Simulation summary

MnNiAl [P4mm] by r²SCAN => calculated band gap 0.00 eV
Mo3Mn4P4 [Amm2] by r²SCAN => formation energy -0.51 eV per atom
Sr₂FeZn₃As₄ [P3m1] by r²SCAN => magnetization M 0.00 μ_B/atom
Mn₅Ir₂PtTe₂ [P4/nmm] by r²SCAN => ferromagnetic stabilization energy relative to the lowest competing magnetic order -235 meV per magnetic atom
NdCrAsO [P4/nmm] by r²SCAN (remark: 4f moments left out) => magnetization M 0.00 μ_B/atom
Cr3O2 [Cccm] by r²SCAN => mean atomic volume 12.8 A^3/atom
MnBe [Pm-3m], compare: mixture by PBEsol => volume calculated with the PBEsol functional 9.60 A^3/atom, formation energy calculated with the PBEsol functional -0.029 eV per atom, maximum local magnetic moment (PBEsol) 2.25 μB
YHSe [P4/nmm] by HSE06 => calculated band gap 0.78 eV
Mn₂Ni₃Ge [I4/mmm] by r²SCAN => mass per unit volume 8.15 g cm⁻³, E_coh 4.33 eV per atom, D(E_F) 0.52 per eV per atom
Co₃Al [Fm-3m] by r²SCAN => misfit strain for the best simple symmetry-preserving match to Ge(001) 0.3 %
half-Heusler MnNiSb [F-43m] by r²SCAN => mass per unit volume 7.65 g cm⁻³, decomposition energy (negative if stable) -120 meV atom⁻¹, E_coh 3.86 eV per atom, D(E_F) 0.29 per eV per atom; vs measured: density = 7530 kg/m³ (C1_b half-Heusler)
Cs₂Mn₃Te₄ [Ibam] by r²SCAN => mean atomic volume 36.0 A^3/atom; vs measured: volume = 35.18 Å³/atom (108 K, diffraction)